Computed values

Formula  Space group  Case  Theory  Remark  Result  measured
(11$\bar{2}$0)-oriented GaAlAsSb surface  P3m1  8.4 Å film  WC  -  valence band maximum below the vacuum level 4.97 eV  -
SnGeO4  I41md  (110) surface, 7.0 Å film  HSE06@PBE  -  calculated minimum direct band gap 3.246 eV  -
(100)-oriented α-cristobalite GeO$_{2}$ surface  -  5.0 Å film  PET-MAD-S 1.6+D3(BJ) (machine-learned potential)  -  surface energy γ 0.70 J/m2  -
ZnSiCS  R3m  -  PBE+D3(BJ)  -  m$_{h}$* (harmonic average over directions) 0.494 m₀  -
indium gallium telluride InGa$_{3}$Te$_{4}$  I422  -  PBE  -  calculated density 5.843 g/cm³; average nearest-neighbor distance 2.857 Å; lattice parameter a 8.374 Å; c 6.763 Å; mean interatomic distance between indium and its 4 nearest neighbouring atoms 3.451 Å; mean interatomic distance between gallium and its 4 nearest neighbouring atoms 2.938 Å  -
ferroelectric LiNbO3  R3c  -  PBEsol  -  volume per atom 10.5 A^3/atom  volume = 10.63 Å³/atom (293 K, diffraction)
Sn3GeO8  I-42m  -  r²SCAN  doubtful: it includes the strain energy of another functional's geometry  E$_{f}$ -1.71 eV atom⁻¹  -
gallium aluminum sulfide GaAl$_{3}$S$_{6}$  Cm  -  HSE06@PBE  -  calculated minimum direct band gap 2.844 eV  -